Computed values

Task: estimate the PBEsol result for fcc Au.
Answer: lattice constant a 4.080 angstrom, volumetric mass density 19.26 g/cm³, average nearest-neighbor distance ⟨dNN⟩ 2.885 angstrom and average distance between Au and its 12 nearest neighbours 2.885 angstrom
Experiment gives Au (Fm-3m) a = 4.078 Å (fcc, 298 K) and a density of 19290 kg/m³ (293 K, pure).

Task: estimate the r²SCAN result for triclinic In3Al2As4Sb in P1.
Answer: lattice constant a 4.262 angstrom, b-axis length 6.034 angstrom and lattice constant c 11.25 angstrom